{"compound": "BaCuTeF", "space_group": "P4/nmm", "method": "MACE-MPA-0 (machine-learned potential)", "V/N [Å^3/atom]": 23.8}
{"compound": "Ni2AgSn", "space_group": "Fm-3m", "method": "PBE", "V/N [Å^3/atom]": 14.8}
{"compound": "Ta2CrV2N5", "space_group": "P3m1", "system": "-0.5% uniaxial strain along [0001]", "method": "PBEsol", "V/N [Å^3/atom]": 9.2}
{"compound": "B19 WIr", "space_group": "Pmma", "measured": "volume 14.78 Å³/atom (diffraction)", "method": "PET-OMat-S (machine-learned potential)", "V/N [Å^3/atom]": 15.2}
{"compound": "ordered Mg0.5Zn0.5S0.75Se0.25", "space_group": "P1", "system": "P1 order with 50% unlike pairs", "method": "r²SCAN", "V/N [Å^3/atom]": 21.8}
{"compound": "Si3Sb4", "space_group": "I-43d", "method": "PBE", "V/N [Å^3/atom]": 27.4}
{"compound": "MnFe2Ni", "space_group": "C2/m", "system": "+1% biaxial strain in the (001) plane", "method": "PBEsol", "remark": "doubtful", "V/N [Å^3/atom]": 10.5}
{"compound": "AuNiBi2", "space_group": "P-3m1", "method": "MACE-MPA-0 (machine-learned potential)", "V/N [Å^3/atom]": 23.1}
{"compound": "CuIn2", "space_group": "P-3m1", "system": "at 1 GPa", "method": "PBEsol", "V/N [Å^3/atom]": 19.7}
{"compound": "FeTe", "space_group": "Fm-3m", "measured": "FeTe (P63/mmc): volume 17.67 Å³/atom (diffraction)", "method": "rev-vdW-DF2", "remark": "not the ground state", "V/N [Å^3/atom]": 19.7}
{"compound": "ordered Sn0.5Ge0.5Te", "space_group": "P4/mmm", "method": "vdW-DF2", "V/N [Å^3/atom]": 34.8}
{"compound": "ZrWN2", "space_group": "P-6", "method": "r²SCAN", "V/N [Å^3/atom]": 11.8}
{"compound": "B1 LaS", "measured": "volume 24.24 Å³/atom (diffraction)", "method": "PBE", "V/N [Å^3/atom]": 25.4}
{"compound": "Co2IrSi6", "space_group": "I4/mmm", "method": "SevenNet-0 (machine-learned potential)", "V/N [Å^3/atom]": 13.8}
{"compound": "orthorhombic tridymite (SiO2)", "space_group": "C2221", "measured": "volume 15.08 Å³/atom (diffraction)", "method": "MACE-MPA-0 (machine-learned potential)", "V/N [Å^3/atom]": 15.8}
{"compound": "ScGe2SbTe5", "space_group": "P3m1", "method": "LDA", "V/N [Å^3/atom]": 27.6}
{"compound": "ScSn3Ge4", "space_group": "Pm-3m", "method": "WC", "V/N [Å^3/atom]": 22.8}
{"compound": "delta3-MoN", "system": "-0.5% uniaxial strain along [0001]", "measured": "unstrained MoN (P63mc): volume 10.01 Å³/atom (diffraction)", "method": "PBE", "V/N [Å^3/atom]": 10.1}
{"compound": "GaAl3N4", "space_group": "Cm", "system": "Cm order with 46% unlike pairs", "method": "PBEsol", "V/N [Å^3/atom]": 10.7}
{"compound": "zircon-type GdVO4", "system": "-2% biaxial strain in the (001) plane", "measured": "unstrained GdVO4 (I41/amd): volume 13.86 Å³/atom (293 K, diffraction)", "method": "SevenNet-0 (machine-learned potential)", "V/N [Å^3/atom]": 13.9}
{"compound": "BaAuInAs2", "space_group": "P3m1", "method": "optB88-vdW", "V/N [Å^3/atom]": 29.0}
{"compound": "ordered Sc0.5Al0.5N", "space_group": "C2/m", "method": "r2SCAN+D3(BJ)", "V/N [Å^3/atom]": 9.8}
{"compound": "ordered AlAs0.5P0.5", "space_group": "P-4m2", "method": "GFN1-xTB (tight binding)", "V/N [Å^3/atom]": 21.4}
{"compound": "rock-salt TiC", "system": "at 7.5 GPa", "measured": "TiC (Fm-3m) at ambient pressure: volume 10.13 Å³/atom (diffraction)", "method": "PBE", "V/N [Å^3/atom]": 9.9}